Computed values

CoAs in Pnma, +3% biaxial strain in the (001) plane / DFT-PBE / volume: 13.9 Å³/atom [measured: unstrained CoAs (Pnma): volume 13.52 Å³/atom (diffraction)]
ZrSe₃ in No. 11, uniaxially strained by +1.5% along [100] / rev-vdW-DF2 / volume: 24.1 Å³/atom [measured: unstrained ZrSe3 (P21/m): volume 23.74 Å³/atom (diffraction)]
Hf₃N₂O₃ in No. 36 / DFT (r2SCAN) / volume: 13.8 Å³/atom
ordered CdS₀.₅Te₀.₅ in No. 160, at 0.5 gigapascals / SevenNet-l3i5 (machine-learned potential) / volume: 30.6 Å³/atom
AgSbO₃ in No. 167 / DFT-PBEsol / volume: 11.9 Å³/atom [measured: AgSbO3 (Fd-3m): volume 13.44 Å³/atom (298 K, diffraction)]
HfSiO₄ in No. 216 / PET-OMAD-S+D3(BJ) (machine-learned potential) / volume: 22.8 Å³/atom [measured: HfSiO4 (I41/amd): volume 10.73 Å³/atom (diffraction)]
In₂Te₅ in No. 87, uniaxially strained by +2.25% along [001] / DFT-PBEsol / volume: 33.7 Å³/atom [measured: unstrained In2Te5 (C2/c): volume 35.19 Å³/atom (diffraction)]
α-cristobalite SiO2 in P41212, at 12 GPa / r2SCAN+D4 / volume: 10.3 Å³/atom [measured: SiO2 (P41212) at ambient pressure: volume 14.27 Å³/atom (296 K, diffraction)]
Ba₂TiRuO₆ in No. 123, (001)-plane biaxial strain: -0.5% / DFT-PBE / volume: 13.0 Å³/atom
AsNbO₄ in No. 115 / SevenNet-0 (machine-learned potential) / volume: 11.5 Å³/atom
ordered MoS₀.₅Se₁.₅ in No. 156, (0001)-plane biaxial strain: -0.75% / PBE+D3(BJ) / volume: 18.9 Å³/atom
CsCl-type ZrRh, at 4 gigapascals / MACE-MPA-0 (machine-learned potential) / volume: 17.6 Å³/atom [measured: ZrRh (Pm-3m) at ambient pressure: volume 17.89 Å³/atom (diffraction)]
Ge3Si3N8 in Pm / PET-MAD-S 1.6 (machine-learned potential) / volume: 11.3 Å³/atom
TiMo₃Co₈ in No. 115, (001)-plane biaxial strain: +2% / DFT-PBEsol / volume: 11.9 Å³/atom
Ca4P2O in I4/mmm / DFT (r2SCAN) / volume: 21.8 Å³/atom
cubic LaTiO₃ in No. 221, (001)-plane biaxial strain: +1.2% / optB88-vdW / volume: 12.5 Å³/atom [measured: unstrained LaTiO3 (Pm-3m): volume 12.05 Å³/atom (diffraction)]
Li₄CaCdSn₂ in No. 166 / SevenNet-0 (machine-learned potential) / volume: 20.5 Å³/atom
MnFe₂Ni₉ in No. 123, (110)-plane biaxial strain: -1.5% / DFT-PBEsol / volume: 10.5 Å³/atom
MnFe in No. 123, uniaxially strained by +2.4% along [001] / DFT (r2SCAN) (remark: doubtful) / volume: 10.3 Å³/atom
PbAl2B2O7 in R32 / DFT-PBEsol / volume: 14.2 Å³/atom
Ba2ZrTiO6 in Pmm2, -1.5% biaxial strain in the (001) plane / DFT-PBE / volume: 14.2 Å³/atom
BaSrHfPbO₆ in No. 216 / MACE-MPA-0 (machine-learned potential) / volume: 15.2 Å³/atom
ordered W₀.₅Mo₀.₅Te₂ in No. 187 / rev-vdW-DF2 / volume: 25.6 Å³/atom
FeTaSe₄ in No. 187 / rev-vdW-DF2 / volume: 20.4 Å³/atom